With r2SCAN+rVV10, we obtain for MgHg4Te5 [I-4m2] an average volume per atom of 34.5 A^3/atom.
Calculations on SrPd2Al5 [Immm] with r2SCAN, with independent particles yield an Im(ñ) of the film at 193 nm of 1.58, an index of refraction of the film at 193 nm of 0.95 and a layer thickness d (OD = 3, λ = 193 nm) of 72 nm.
Calculations on Pr2C2H [C2/m] with r2SCAN yield a D_calc of 5.84 g/cm3, a formation energy with respect to competing phases of 12 meV/atom and a density of states at the Fermi level of 0.40 per eV per atom.
Calculations on the (21-31) surface of Tb2RhAl3 [R-3m] with r2SCAN yield an E_vac − E_F of 3.38 eV.
With r2SCAN, we obtain for SrTe3O8 [P4_2/m] a formation enthalpy of -1.53 eV atom⁻¹.
Calculations on HgTeO4 [C2/c] with r2SCAN yield a K_0 of 40 GPa.
Calculations on MnNiSi [P63/mmc] with r2SCAN yield a shear modulus G of 85 GPa and a Young's modulus E of 215 GPa.
Calculations on Cd4ZnTe5 [R3m] with r2SCAN yield a max. principal κ_L (300 K, BTE, r2SCAN) of 3.88 W/(m·K).
With r2SCAN+rVV10, we obtain for CuZnBeInSe4 [I-4] (temperature: 300, grain: 20) a max. principal κ_L (300 K, BTE, r2SCAN) of 8.40 W/(m·K), a lattice contribution to the thermal conductivity at 300 K (directional average, single isotope per element, r2SCAN + BTE) of 8.26 W/(m·K), a four-phonon contribution to the total scattering rate of heat-carrying phonons at 300 K (BTE, r2SCAN) of 14.4 %, a thermal-conductivity-weighted median phonon mean free path at 300 K from r2SCAN BTE calculations of 132.6 nm, a r2SCAN phonon thermal conductivity in the a direction at 300 K from Boltzmann transport theory of 8.40 W/(m·K) and a phonon thermal conductivity along b at 300 K from r²SCAN Boltzmann transport calculations of 8.40 W/(m·K).
Calculations on Li8TaO6 [P-1] with r2SCAN with independent particles and HSE06's gap, where absorption reaches 1 per μm (remark: by direct transitions alone, 0.27 eV above the indirect gap) yield a threshold energy hν for an absorption coefficient of 1 per micron of 1.99 eV.
With DD-r2SCANH with spin-orbit coupling, we obtain for scheelite-type YVO4 a computed bandgap energy of 5.16 eV. Experiment gives YVO4 (zircon, I41/amd) a band gap of 3.8 eV (single crystal, optical absorption and reflectance).
Calculations on Cu2CoSnS4 [I-42m] with r2SCAN yield a μ_0M of 0.00 T and an energy change from FM to the most stable non-FM ordering of -27 meV per magnetic atom.